Calculated properties

S4TaW (Cm), sheet, 1 layer
functional: rev-vdW-DF2
formation enthalpy: -1.08 eV atom⁻¹

Al2GaN5Sc2 (Imm2)
functional: AM05
remark: doubtful: it includes the strain energy of another functional's geometry
formation enthalpy: -1.24 eV atom⁻¹

AsNbSi (P4/nmm)
functional: DFT-PBEsol
formation enthalpy: -0.68 eV atom⁻¹

HfSiO4 (F-43m)
functional: DFT-r2SCAN
remark: doubtful: it includes the strain energy of another functional's geometry
formation enthalpy: -3.30 eV atom⁻¹
measured: HfSiO4 (hafnon (zircon structure), I41/amd): formation enthalpy = -2050.6 kJ/mol (298 K, drop solution calorimetry)

Li7NaO4 (P-43m)
functional: DFT-PBEsol
formation enthalpy: -1.75 eV atom⁻¹

CsNiCl3-type cesium cadmium bromide
functional: revTPSS
remark: doubtful: it includes the strain energy of another functional's geometry
formation enthalpy: -1.38 eV atom⁻¹
measured: formation enthalpy = -743 kJ/mol (powder, 298.1 K, solution calorimetry)

monoclinic NaOH (P21/m)
functional: DFT-r2SCAN
formation enthalpy: -1.43 eV atom⁻¹
measured: NaOH (rhombic, Cmcm): formation enthalpy = -425 kJ/mol (298 K)

rhombohedral aluminum carbide
functional: DFT-PBE
formation enthalpy: -0.16 eV atom⁻¹
measured: formation enthalpy = -208.8 kJ/mol, or -0.3092 eV/atom (298.15 K)

FeSb2 (iron diantimonide) (Pnnm)
functional: DFT-PBEsol
formation enthalpy: -0.10 eV atom⁻¹
measured: formation enthalpy = -15.1 kJ/mol (298 K)

CsRbCu2O4 (Amm2)
functional: SevenNet-0 (machine-learned potential)
formation enthalpy: -1.03 eV atom⁻¹

Si4TaW (C2/m)
functional: PW91
remark: doubtful: it includes the strain energy of another functional's geometry
formation enthalpy: -0.33 eV atom⁻¹

MnPS3 (manganese phosphorus trisulfide) (C2/m)
functional: MACE-MPA-0 (machine-learned potential)
remark: not the ground state; doubtful: it includes the strain energy of another functional's geometry
formation enthalpy: -0.40 eV atom⁻¹

Ag2GeS3 (Cmc21)
functional: DFT-PBEsol
formation enthalpy: -0.24 eV atom⁻¹
measured: formation enthalpy = -198 kJ/mol (298 K, EMF)

Al2Ga2SSe3 (P3m1)
functional: PBE+D3(BJ)
formation enthalpy: -0.67 eV atom⁻¹

MoTaW (Cmmm)
functional: DFT-r2SCAN
formation enthalpy: -0.11 eV atom⁻¹

Sc4InGa (P-6m2)
functional: DFT-PBEsol
remark: doubtful: it includes the strain energy of another functional's geometry
formation enthalpy: -0.46 eV atom⁻¹

CsF6RbZr (P-3m1)
functional: DFT (LDA)
remark: doubtful: it includes the strain energy of another functional's geometry
formation enthalpy: -3.60 eV atom⁻¹

Ge7N16Si5 (P1)
functional: DFT-PBE
remark: doubtful
formation enthalpy: -0.48 eV atom⁻¹

InScS3 (P63/mmc)
functional: rev-vdW-DF2
remark: doubtful: it includes the strain energy of another functional's geometry
formation enthalpy: -1.28 eV atom⁻¹

AlGa4P5 (I-4m2)
functional: PBE+D3(BJ)
remark: doubtful: it includes the strain energy of another functional's geometry
formation enthalpy: -0.47 eV atom⁻¹

Ba2KNa3O8Sn2 (P1)
functional: MACE-MPA-0 (machine-learned potential)
formation enthalpy: -1.90 eV atom⁻¹

cubic CsPbCl3 (Pm-3m)
functional: DFT-PBE
remark: doubtful: it includes the strain energy of another functional's geometry
formation enthalpy: -1.57 eV atom⁻¹

LiNaS2 (P3m1)
functional: PET-OMat-S (machine-learned potential)
formation enthalpy: -0.86 eV atom⁻¹

SSe5Ti3, sheet
functional: PET-OMAD-S (machine-learned potential)
formation enthalpy: -1.03 eV atom⁻¹